{"formula": "Sr2ScO3Cl", "sg": "P4/nmm", "case": "compare: mixture", "xc": "LDA against the same mixture relaxed again", "energy above the competing phase assemblage in the local-density approximation [meV atom⁻¹]": -25}
{"formula": "CrTaTi", "sg": "C2, No. 5", "xc": "r2SCAN meta-GGA", "density ρ [g cm⁻³]": 9.62, "energy above the convex hull of competing phases [meV atom⁻¹]": 51, "crystal binding energy relative to isolated atoms [eV/atom]": 5.33, "N(EF) [per eV per atom]": 0.74}
{"formula": "Au3IrOF4", "sg": "P-1", "xc": "r2SCAN meta-GGA", "formation energy per atom [eV/atom]": -0.94}
{"formula": "Al3Mg2Mn", "sg": "Cmcm, No. 63", "xc": "r2SCAN meta-GGA", "incompressibility [GPa]": 71}
{"formula": "CoCr2Sc", "sg": "R3m, No. 160", "xc": "r2SCAN meta-GGA", "net magnetization [μ_B/atom]": 0.06}
{"formula": "Cu2O5S", "sg": "C2/c, No. 15", "xc": "r2SCAN+U", "incompressibility [GPa]": 118}
{"formula": "Bi2B9S9", "sg": "P-1", "case": "no spin", "xc": "r2SCAN+rVV10", "formation energy per atom [eV/atom]": -0.40}
{"formula": "Mg2TaO4", "sg": "P1", "xc": "r2SCAN meta-GGA", "density ρ [g cm⁻³]": 6.17, "energy above the convex hull of competing phases [meV atom⁻¹]": 91, "crystal binding energy relative to isolated atoms [eV/atom]": 6.15}
{"formula": "K2Po4Rb2Zr", "sg": "P23, No. 195", "xc": "r2SCAN meta-GGA", "atomic volume [Å^3/atom]": 47.5}
{"formula": "Co2Mo2Si2Zr3", "sg": "R-3m, No. 166", "xc": "r2SCAN meta-GGA", "remark": "the magnetic order is undecided", "net magnetization [μ_B/atom]": 0.00}
{"formula": "Al2O5Zr", "sg": "Cmcm, No. 63", "xc": "r2SCAN meta-GGA", "formation energy per atom [eV/atom]": -3.26}
{"formula": "Ni7O8", "sg": "Fm-3m, No. 225", "case": "transition: Néel", "xc": "HSE06 fit to orders", "Néel temperature in the mean-field approximation from a fit to HSE06 energies of magnetic configurations [K]": 403, "Curie-Weiss temperature from HSE06 energy mapping [K]": -397, "magnon bandwidth W from a fit to HSE06 energies of magnetic configurations [meV]": 108, "HSE06 magnon velocity vm by the energy-mapping method [km s⁻¹]": 36.6}
{"formula": "Ru2AgGe", "sg": "P-1", "xc": "r2SCAN meta-GGA", "atomic volume [Å^3/atom]": 14.8}
{"formula": "w-BN", "xc": "r2SCAN meta-GGA", "r2SCAN high-frequency relative permittivity": 4.44, "experimental value": "BN (F-43m): electronic permittivity 4.5"}
{"formula": "Cr3Ni3Pd", "sg": "I4/mmm, No. 139", "xc": "r2SCAN meta-GGA", "remark": "the magnetic order is undecided", "max. atomic moment [μB]": 2.92, "saturation magnetic polarisation Js [T]": 0.11, "unsigned degree of spin polarisation at EF [%]": 20, "energetic preference for ferromagnetism over the lowest-lying alternative ordering [meV per magnetic atom]": -255}
{"formula": "Fe3GaO6", "sg": "Pna21, No. 33", "xc": "HSE06 hybrid DFT", "formation energy per atom [eV/atom]": -1.78}